BeB2C2 in Pmmn, start: r²SCAN | G0W0 from r²SCAN | smallest direct energy gap from single-shot GW with r²SCAN orbitals and eigenvalues 1.78 eV | energy of the minimum direct gap above Eg in r²SCAN-based G₀W₀ 0.44 eV
Zr3O3N2 in Cmcm, start: r²SCAN | G0W0 from r²SCAN | smallest direct energy gap from single-shot GW with r²SCAN orbitals and eigenvalues 4.53 eV | energy of the minimum direct gap above Eg in r²SCAN-based G₀W₀ 0.18 eV
wolframite InTaO4 in P2/c, start: r²SCAN | G0W0 from r²SCAN | smallest direct energy gap from single-shot GW with r²SCAN orbitals and eigenvalues 5.95 eV | energy of the minimum direct gap above Eg in r²SCAN-based G₀W₀ 0.21 eV
9R perovskite BaSiO3, start: r²SCAN | G0W0 from r²SCAN | smallest direct energy gap from single-shot GW with r²SCAN orbitals and eigenvalues 6.65 eV | energy of the minimum direct gap above Eg in r²SCAN-based G₀W₀ 0.28 eV
Ca2SiB2O7 in P-421m, start: r²SCAN | G0W0 from r²SCAN | smallest direct energy gap from single-shot GW with r²SCAN orbitals and eigenvalues 9.24 eV | energy of the minimum direct gap above Eg in r²SCAN-based G₀W₀ 0.16 eV
geikielite (MgTiO3) in R-3, start: r²SCAN | G0W0 from r²SCAN | smallest direct energy gap from single-shot GW with r²SCAN orbitals and eigenvalues 5.93 eV | energy of the minimum direct gap above Eg in r²SCAN-based G₀W₀ 0.02 eV [measured: band gap = 3.7 eV (298 K)]
mullite-type Bi2Ga4O9, start: r²SCAN | G0W0 from r²SCAN | smallest direct energy gap from single-shot GW with r²SCAN orbitals and eigenvalues 4.83 eV | energy of the minimum direct gap above Eg in r²SCAN-based G₀W₀ 0.02 eV [measured: band gap = 2.75 eV (powder)]
Cd2GeO4 in Pnma, start: r²SCAN | G0W0 from r²SCAN | smallest direct energy gap from single-shot GW with r²SCAN orbitals and eigenvalues 3.66 eV | energy of the minimum direct gap above Eg in r²SCAN-based G₀W₀ 0.00 eV
Mg2HgCdS4 in I-42m, start: r²SCAN | G0W0 from r²SCAN | smallest direct energy gap from single-shot GW with r²SCAN orbitals and eigenvalues 3.07 eV | energy of the minimum direct gap above Eg in r²SCAN-based G₀W₀ 0.00 eV
Zn2TeS in I-42d, start: r²SCAN | G0W0 from r²SCAN | smallest direct energy gap from single-shot GW with r²SCAN orbitals and eigenvalues 2.88 eV | energy of the minimum direct gap above Eg in r²SCAN-based G₀W₀ 0.00 eV
layered perovskite NaLaTiO4, start: r²SCAN | G0W0 from r²SCAN | smallest direct energy gap from single-shot GW with r²SCAN orbitals and eigenvalues 4.95 eV | energy of the minimum direct gap above Eg in r²SCAN-based G₀W₀ 0.12 eV
Ba3Zr2O7 in I4/mmm, start: r²SCAN | G0W0 from r²SCAN | smallest direct energy gap from single-shot GW with r²SCAN orbitals and eigenvalues 5.41 eV | energy of the minimum direct gap above Eg in r²SCAN-based G₀W₀ 0.21 eV
ilmenite MgSnO3, start: r²SCAN | G0W0 from r²SCAN | smallest direct energy gap from single-shot GW with r²SCAN orbitals and eigenvalues 5.59 eV | energy of the minimum direct gap above Eg in r²SCAN-based G₀W₀ 0.21 eV
Ga2SnTe in I-42d, start: r²SCAN | G0W0 from r²SCAN | smallest direct energy gap from single-shot GW with r²SCAN orbitals and eigenvalues 0.63 eV | energy of the minimum direct gap above Eg in r²SCAN-based G₀W₀ 0.00 eV
La3In5O12 in Ia-3d, start: r²SCAN | G0W0 from r²SCAN | smallest direct energy gap from single-shot GW with r²SCAN orbitals and eigenvalues 4.11 eV | energy of the minimum direct gap above Eg in r²SCAN-based G₀W₀ 0.00 eV
CaMgTi2O6 in R3, start: r²SCAN | G0W0 from r²SCAN | smallest direct energy gap from single-shot GW with r²SCAN orbitals and eigenvalues 5.92 eV | energy of the minimum direct gap above Eg in r²SCAN-based G₀W₀ 0.00 eV
InAlP2 in P-4m2, start: r²SCAN | G0W0 from r²SCAN | smallest direct energy gap from single-shot GW with r²SCAN orbitals and eigenvalues 2.66 eV | energy of the minimum direct gap above Eg in r²SCAN-based G₀W₀ 0.20 eV [measured: In0.5Al0.5P (zincblende random alloy, F-43m): smallest direct gap = 2.6 eV (film, low-temperature optical absorption)]
Tb2Te3 in Fddd, start: r²SCAN | G0W0 from r²SCAN (remark: 4f levels left out) | smallest direct energy gap from single-shot GW with r²SCAN orbitals and eigenvalues 1.61 eV | energy of the minimum direct gap above Eg in r²SCAN-based G₀W₀ 0.00 eV
Pb2P2Se6 in P21/c, start: r²SCAN | G0W0 from r²SCAN | smallest direct energy gap from single-shot GW with r²SCAN orbitals and eigenvalues 2.66 eV | energy of the minimum direct gap above Eg in r²SCAN-based G₀W₀ 0.11 eV
BiBO3 in P21/c, start: r²SCAN | G0W0 from r²SCAN | smallest direct energy gap from single-shot GW with r²SCAN orbitals and eigenvalues 5.17 eV | energy of the minimum direct gap above Eg in r²SCAN-based G₀W₀ 0.12 eV
ZrSnO4 in Cmmm, start: r²SCAN | G0W0 from r²SCAN | smallest direct energy gap from single-shot GW with r²SCAN orbitals and eigenvalues 4.36 eV | energy of the minimum direct gap above Eg in r²SCAN-based G₀W₀ 0.00 eV
K3Tl(TeO3)2 in P-3, start: r²SCAN | G0W0 from r²SCAN | smallest direct energy gap from single-shot GW with r²SCAN orbitals and eigenvalues 5.43 eV | energy of the minimum direct gap above Eg in r²SCAN-based G₀W₀ 0.31 eV
K3NdAs2S8 in C2/c, start: r²SCAN | G0W0 from r²SCAN (remark: 4f levels left out) | smallest direct energy gap from single-shot GW with r²SCAN orbitals and eigenvalues 3.72 eV | energy of the minimum direct gap above Eg in r²SCAN-based G₀W₀ 0.16 eV
cubic BaZrO3 in Pm-3m, start: r²SCAN | G0W0 from r²SCAN | smallest direct energy gap from single-shot GW with r²SCAN orbitals and eigenvalues 5.49 eV | energy of the minimum direct gap above Eg in r²SCAN-based G₀W₀ 0.31 eV [measured: smallest direct gap = 4.89 eV (cubic perovskite, UV-visible transmittance)]